Calculated properties

compound  symmetry  system  theory  remark  result  experiment
ordered NbS1.5Te0.5  P3m1  neutral Te on the S site (Te_S) (site 3 of 3), 24-atom simulation cell  PBE+D3(BJ)  -  average outward displacement of the defect's nearest neighbors 0.129 Å; maximum atomic displacement in the host lattice 0.131 Å  -
Sc3AlN4  R-3m  (11-20) surface, 4.7 Å film  SCAN  -  conduction band minimum below the vacuum level 3.26 eV  -
ordered Sn0.25Si0.75  P-3m1  -  revTPSS  -  calculated bandgap energy 0.00 eV  -
ordered W0.5Mo0.5O3  Amm2  2D sheet, 1 monolayer  DFT (PBE)  doubtful  work function Φ 8.05 eV  -
ordered NaLiTe0.5Se0.5  R3m  -  PET-MAD-S 1.6 (machine-learned potential)  -  volume per atom 24.9 Å³ per atom  -
TiGeSi  C2/c  -  PET-OMAD-S (machine-learned potential)  -  volume per atom 14.6 Å³ per atom  -
CrW4N5  Amm2  substitutional O impurity at the N site (O_N) (site 3 of 5), dopant: O, 20%  DFT (PBE)  -  electronic density of states near the Fermi level (within about 0.4 eV) 0.514 states/eV per atom; spin polarization P close to the Fermi level 13.71 %; net μ_spin per cell 2.741 μB; maximum local spin moment 2.609 μB  -
BaLi4N2  I41/amd  -  PBE+D4  -  calculated minimum direct band gap 1.094 eV  -
Ga6P5As  P3m1  substitutional Ge impurity at the P site (Ge_P) (site 1 of 5), substitution level 1/15  DFT (r2SCAN)  doubtful: it includes the strain energy of another functional's geometry  substitution energy 1.78 eV  -
ordered Hf0.5Zr0.5O2  Pmmn  (100) facet, film 7.1 angstroms in thickness  DFT (LDA)  -  conduction band minimum below the vacuum level 2.61 eV  -
KNaHCl  I-4m2  -  DFT (PBEsol)  -  m_h* (harmonic average over directions) 4.570 m₀; maximum zone-centre phonon frequency ω_max of the modelled cell 865.3 cm⁻¹  -
LiC  Immm  (100) facet, film 9.1 angstroms in thickness  optB88-vdW  -  calculated bandgap energy 3.36 eV  -
palladium  -  (111) facet, film 9.1 angstroms in thickness  DFT (r2SCAN)  -  work function Φ 5.28 eV  work function = 5.55 eV ((111) face)
PtPdTe2  P21/m  (010) facet, film 8.0 angstroms in thickness  rev-vdW-DF2  -  work function Φ 4.82 eV  -
SnSi5Ge6  P3m1  neutral Ge monovacancy (V_Ge) (site 5 of 6), 36-atom cell, μ_i = μ_i(pure element)  DFT (PBEsol)  -  defect formation enthalpy ΔH_f 2.80 eV  -
Co4MgCaO8  Amm2  -  DFT (LDA)  -  calculated bandgap energy 0.17 eV  -
bismuth oxyselenide  I4/mmm  (101) facet, film 11.2 angstroms in thickness  SevenNet-0 (machine-learned potential)  -  γ_surf 0.37 J/m²  -
Al3PAsSb  Cm  -  DFT (PBEsol)  -  ΔH_f -0.35 eV per atom  -
monoclinic ZrO2  P21/c  -  DFT (PBEsol)  -  volume per atom 11.6 Å³ per atom  volume = 11.73 Å³/atom (298 K, diffraction)
MgIrAl2  Fm-3m  -  DFT (PBE)  doubtful  electronic density of states near the Fermi level (within about 0.4 eV) 0.241 states/eV per atom  -
ordered NbAs0.5P0.5  Imm2  (010) facet, film 6.8 angstroms in thickness  DFT (PBE)  doubtful: it includes the strain energy of another functional's geometry  γ_surf 2.35 J/m²  -
antifluorite Mg2Sn  Fm-3m  (111) surface, 7.9 Å film  DFT (PBE)  -  calculated bandgap energy 0.44 eV  bulk Mg2Sn (Fm-3m): band gap = 0.33 eV (0 K, indirect)
NbTi2Hf2C4N  Imm2  -  SevenNet-0 (machine-learned potential)  -  polycrystalline shear modulus in the Voigt-Reuss-Hill approximation 136.4 GPa; E_VRH 348.5 GPa; maximum zone-centre phonon frequency ω_max of the modelled cell 659.0 cm⁻¹; mixing enthalpy with respect to Imm2 Hf2Ti2NbN5 and Imm2 Hf2Ti2NbC5 -35.92 meV per atom; Poisson's ratio (Voigt–Reuss–Hill average) 0.277; v_L (polycrystal) 7.042 km/s  -
Pb2SiGeO8  Pm  -  hybrid DFT (HSE06)  -  calculated bandgap energy 1.58 eV  -